We ran WC on InGa3Al2P6 (space group P3m1) and found that its hole effective mass mh* harmonically averaged over directions is 0.319 m_e.

We ran GGA-PBEsol on Co2PtCu4 (space group R3m) (-3.6% biaxial strain in the (0001) plane) and found that its lattice parameter a is 2.485 Å, its length of lattice vector c is 44.47 Å, its crystallographic density Dx is 11.88 g/cm³, its average nearest-neighbor distance ⟨dNN⟩ is 2.485 Å, its minimum distance from Co to its nearest neighbors is 2.485 Å and its maximum distance from Co to its first-shell neighbors is 2.635 Å.

When AgO (space group P42/mmc) is calculated with HSEsol, the theoretical VBM–CBM gap is 0.0 eV. Experiment gives AgO (P21/c) a band gap of 1.1 eV (upper end of a quoted experimental range).

We ran GGA-PBE on orthorhombic lead zirconate (space group Amm2) (-1.6% strain applied along the [100] axis) and found that its theoretical VBM–CBM gap is 2.7 eV.

When trigonal GaAlAs2 (space group P3m1) (at a pressure of 1.5 GPa) is calculated with PBE0@PBE, the theoretical VBM–CBM gap is 2.4 eV.

When TaW2Mo2 (space group C2/m) (+0.8% biaxial strain in the (001) plane) is calculated with GGA-PBEsol, the V/N is 16 Å^3/atom.

When orthorhombic Fe7Pd (space group Cmmm) (+2% strain applied along the [100] axis) is calculated with LDA, the electronic density of states near the Fermi level (within about 0.2 eV) is 0.952 states/eV per atom, the spin polarization P close to the Fermi level is 0.40 % and the highest spin moment of any atom is 2.710 Bohr magnetons.

When monoclinic zirconium silicate (space group P2) is calculated with MACE-MPA-0 (machine-learned potential), the V/N is 17 Å^3/atom. In the lab, ZrSiO4 (I41/amd) shows a volume of 10.94 Å³/atom (diffraction).

When orthorhombic SnSrZr2O6 (space group Cmmm) is calculated with r²SCAN, the ΔEf is -3.1 eV atom⁻¹.

When SrGa2H2 (space group P-3m1) is calculated with PET-OMat-S (machine-learned potential), the ΔEf is -0.4 eV atom⁻¹.

When CuAu2TeS3I (space group Cm) is calculated with GGA-PBE, the isotropic shear modulus μ (Hill approximation) is 6.89 GPa and the VRH Young's modulus is 18.31 GPa.

We ran GGA-PBEsol on orthorhombic MnFePtPd (space group Pmmm) (at a pressure of 10 GPa) and found that its magnetic moment per atom is 0.0 μ_B/atom.

We ran PBE0 on orthorhombic Ga4AlAs4Sb (space group Imm2) (-2.4% strain applied along the [001] axis) and found that its theoretical Eg (direct) is 1.350 eV.

When rhombohedral Co3NiGeSi3 (space group R3) (shear strain of +0.75% between the [11-20] and [1-100] directions) is calculated with GGA-PBE, the electronic density of states near the Fermi level (within about 0.2 eV) is 0.399 states/eV per atom.

We ran PET-OMat-S (machine-learned potential) on orthorhombic Sc5In3N8 (space group Pmm2) (+0.8% strain applied along the [010] axis) and found that its V/N is 12 Å^3/atom.

We ran GGA-PBEsol on a sheet of As2Se3 (+2.4% biaxial strain in its plane) and found that its average nearest-neighbor distance ⟨dNN⟩ is 2.406 Å, its thickness between the outermost atoms is 2.910 Å, its minimum distance from Se to its nearest neighbors is 2.390 Å and its maximum distance from Se to its first-shell neighbors is 2.472 Å.

We ran GW (G0W0@PBE) on BaC2 (space group C2/c) and found that its theoretical Eg (direct) is 4.010 eV.

We ran GGA-PBE on a 2D form of cadmium oxide and found that its average nearest-neighbor distance ⟨dNN⟩ is 2.243 Å, its thickness between the outermost atoms is 0.227 Å, its lattice parameter a is 4.479 Å and its avg. NN distance at the Cd site (4 neighbors) is 2.243 Å.

When monoclinic PtNi3SiGe3 (space group Pm) (biaxial ε∥ = -3%, (001) plane) is calculated with GGA-PBEsol, the maximum distance from Si to its first-shell neighbors is 2.430 Å and the ε⊥ (normal to the (001) plane) is 3.503 %.

We ran GGA-PBE on rhombohedral europium(II) carbonate (space group R3m) (at a pressure of 12 GPa) and found that its highest spin moment of any atom is 6.635 Bohr magnetons.

We ran r2SCAN0 on ferroelectric lithium tantalate (space group R3c) (biaxial ε∥ = +0.75%, (0001) plane) and found that its theoretical Eg (direct) is 6.359 eV. Experimentally, unstrained LiTaO3 (R3c) has a smallest direct gap of 4.9 eV (298 K).

We ran PET-OMat-S (machine-learned potential) on tetragonal LaB2C2 (space group P4/mbm) (biaxial ε∥ = +1%, (001) plane) and found that its V/N is 12 Å^3/atom. In the lab, unstrained LaB2C2 (P4/mbm) shows a volume of 11.55 Å³/atom (diffraction).

We ran GGA-PBE on beta-germanium nitride (under biaxial strain of -4.5% in the (0001) plane, other dimensions fixed) and found that its theoretical Eg (direct) is 2.901 eV.

We ran PET-OMAD-S (machine-learned potential) on trigonal Ga3AlN4 (space group P3m1) and found that its isotropic shear modulus μ (Hill approximation) is 104.3 GPa, its VRH Young's modulus is 263.9 GPa, its C11 is 342.3 GPa, its C12 is 132.1 GPa, its C13 is 92.24 GPa and its C33 is 365.9 GPa.